{"formula": "PdCrO₂ delafossite", "xc": "vdW-DF3-opt2", "elastic constant C33 [GPa]": 520, "elastic constant C44 [GPa]": 48.9, "elastic constant C66 [GPa]": 58.9}
{"formula": "Ti₂SnC MAX phase", "xc": "r2SCAN meta-GGA", "bulk modulus [GPa]": 146, "lab value": "bulk modulus = 152 GPa (211 MAX phase, hexagonal, powder, 300 K, high-pressure synchrotron XRD in DAC)"}